First-principles data

Crystal	Symmetry	System	experiment	Functional	Remark	V/N [Å3/atom]
SrPbMgH6	P3m1	-	-	WC	-	12.1
Sb<sub>3</sub>Sc<sub>3</sub>TeY	Immm, orthorhombic	Immm ordered phase, 42% dissimilar pairs	-	DFT-r2SCAN	-	26.6
Rb3KIn4As4H4	R3m	-	-	DFT-HSE06	-	26.4
hcp niobium	-	-	Nb (Im-3m): volume 17.98 Å³/atom (diffraction)	SCAN	-	18.4
Cd7S5SeTe	R3m	at 1.5 GPa	-	DFT-PBEsol	-	20.7
In3AlP2Sb2	Amm2	-2% uniaxial strain along [100]	-	DFT-PBEsol	-	28.1
NOTa	C2/m, monoclinic	-	volume 13.51 Å³/atom (diffraction)	DFT-HSE06	-	13.4
BaSb<sub>2</sub>Zn	P4/nmm, tetragonal	+0.8% (001) biaxial strain	-	PET-OMAD-S (machine-learned potential)	-	29.3
CsAgS3	C2/c	-	-	DFT-HSE06	-	30.8
C<sub>14</sub>H<sub>24</sub>Pb<sub>2</sub>	C2/m, monoclinic	-	-	r2SCAN+rVV10	-	10.8
anti-ThCr2Si2-type BiLa<sub>2</sub>O<sub>2</sub>	-	-	-	DFT-r2SCAN	-	23.6
AuPTe	Cm, monoclinic	-1.2% strain applied along the [010] axis	-	DFT-r2SCAN	doubtful: it relaxed to a cell whose proportions differ from the given one's by over 8%	24.4
S<sub>2</sub>Se<sub>2</sub>TiZr	P2/m, monoclinic	-0.75% (100) biaxial strain	-	rev-vdW-DF2	-	21.8
CN<sub>3</sub>Ti<sub>2</sub>Zr<sub>2</sub>	R3m, rhombohedral	+1.2% strain applied along the [0001] axis	-	DFT-PBEsol	-	10.8
Au<sub>2</sub>BaPb<sub>2</sub>	P2<sub>1</sub>/m, monoclinic	-	-	DFT-r2SCAN	-	28.5
NaSbTe<sub>2</sub>	C2/c, monoclinic	-	-	MACE-MPA-0 (machine-learned potential)	-	34.3